Simulation summary

With DFT (LDA), we obtain for CdH2O2 (space group P-3m1) (+3% uniaxial strain along [11-20]) a V/N of 9.4 A^3/atom. Experimentally, unstrained CdH2O2 (Cm) has a volume of 9.85 Å³/atom (diffraction).